Computed values

DFT (PBEsol) run on Cs2AgAlF6 (space group #225) finished: calculated band gap = 3.36 eV
SevenNet-l3i5+D3(BJ) (machine-learned potential) run on ordered PbHf0.5Zr0.5O3 (space group #160), +2.4% biaxial strain parallel to (11-20) finished: strain energy per atom = 10.79 meV atom⁻¹, ⟨σ_∥⟩ (tension positive) = 4.690 GPa
vdW-DF-C09 run on NiSi2 (space group #225), +3% biaxial strain parallel to (111) finished: V/N = 13.8 Å³ per atom; vs observed: unstrained NiSi2 (Fm-3m): volume 13.17 Å³/atom (diffraction)
DFT (PBEsol) run on PbZrO3 (space group #38), +1.5% biaxial strain parallel to (100) finished: strain energy per atom = 4.521 meV atom⁻¹, ⟨σ_∥⟩ (tension positive) = 3.216 GPa
DFT (r2SCAN) run on HgSiN2 (space group #156) finished: V/N = 12.3 Å³ per atom
DFT (PBEsol) run on Ca2TiSnO6 (space group #123) finished: calculated minimum direct band gap = 2.502 eV
DFT (PBEsol) run on HfNb2N3 (space group #71), at the lattice parameters of HfZr2N3 finished: nearest-neighbor distance averaged over all atoms = 2.227 Å, average of the 6 shortest interatomic distances from the Nb site = 2.291 Å
hybrid DFT (HSE06) run on GaInO3 (space group #8) finished: calculated minimum direct band gap = 2.776 eV; vs observed: GaInO3 (β-Ga2O3 type, C2/m): band gap 3.3 eV (approximate)
DFT (PBEsol) run on NaCl-type BaS, +1.5% biaxial strain parallel to (001), zero out-of-plane strain finished: directionally averaged hole effective mass (harmonic mean) = 0.530 m0, strain energy per atom = 5.007 meV atom⁻¹, ⟨σ_∥⟩ (tension positive) = 1.640 GPa
WC run on MoNi2 (space group #139) finished: density of states within about 0.2 eV of the Fermi energy = 0.777 states/eV per atom, ⟨v_F⟩ = 1.817 10⁵ m/s
DFT (r2SCAN) run on KScAg4O4 (space group #119), under 10 GPa finished: V/N = 13.8 Å³ per atom
SevenNet-0 (machine-learned potential) run on CoSi (space group #216) finished: heat of formation = 0.31 eV/atom; vs observed: CoSi (P213): formation enthalpy -100 kJ/mol, or -0.52 eV/atom (298 K)
DFT (PBEsol) run on SrCaPbTiO6 (space group I-4), -2.25% biaxial strain in the (001) plane finished: strain energy per atom = 10.67 meV atom⁻¹, ⟨σ_∥⟩ (tension positive) = -6.176 GPa
DFT (PBE) run on AgCuAu2Sn2 (space group #71), uniaxial strain ε = -1.5% along [001] finished: a-axis length = 4.090 Å, cell parameter along the b axis = 4.293 Å, lattice parameter c = 13.57 Å, mass density = 11.19 g/cm3, nearest-neighbor distance averaged over all atoms = 2.771 Å, shortest Sn–neighbor distance in the first coordination shell = 2.760 Å
CHGNet 0.3.0 (machine-learned potential) run on ordered Ca0.5Sr0.5O2 (space group #97), +3% [001] uniaxial strain, lateral dimensions fixed finished: strain energy per atom = 6.456 meV atom⁻¹, uniaxial stress σ (positive in tension) = 4.984 GPa
DFT (PBE) run on W2MoS3Se3, ultrathin sheet (remark: doubtful) finished: ionisation energy = 5.31 eV
SevenNet-l3i5 (machine-learned potential) run on CaNi2Si (space group #194) finished: heat of formation = -0.56 eV/atom
DFT (PBE) run on ordered Ga0.6Al0.4Sb (space group #160), under 6 GPa finished: (V − V_0)/V_0 = -9.658 %
DFT (PBE) run on TaCu (space group #12) finished: a-axis length = 12.56 Å, cell parameter along the b axis = 4.203 Å, lattice parameter c = 6.717 Å, mass density = 13.06 g/cm3, nearest-neighbor distance averaged over all atoms = 2.515 Å, conventional-cell β = 118.7 deg
DFT (PBEsol) run on ordered Ba0.5Ca0.5NbO3 (space group #123) finished: lowest zone-center optical phonon frequency (negative if imaginary) = -82.98 cm⁻¹
SevenNet-l3i5 (machine-learned potential) run on YbMn2Sb2 (space group #164), -2% biaxial strain parallel to (0001) finished: strain energy per atom = 2.298 meV atom⁻¹, ⟨σ_∥⟩ (tension positive) = -0.698 GPa
DFT (r2SCAN) run on TaNb2N3 (space group #11), uniaxial strain ε = +1% along [001] finished: longest center-to-vertex distance in the N coordination polyhedron = 2.301 Å, average transverse strain = -0.411 %
DFT (PBEsol) run on CsSrBr3 (space group #62), uniaxial strain ε = -0.75% along [010] finished: V/N = 39.4 Å³ per atom
DFT (PBEsol) run on ordered Cd0.75Hg0.25S0.5Se0.5 (space group #25), +0.75% biaxial strain parallel to (100) (remark: doubtful: the gap is so narrow that the bands may be inverted) finished: conduction-band effective mass = 0.04 m0